First-principles data

r2SCAN+rVV10 gives MnBe₂P₂ in No. 115 a volume of 15 Å³/atom.
r2SCAN+D4 predicts that CI₆Cl₃ in No. 8 has a volume of 38 Å³/atom.
GGA-PBE gives Zr₃Ti₂Ga₃ in No. 193 a volume of 19 Å³/atom. Measurements on Zr3Ti2Ga3 (P63/mcm) find a volume of 18.94 Å³/atom (diffraction).
r²SCAN gives Ti₃Mo₃Os₂ in No. 155 a volume of 15 Å³/atom.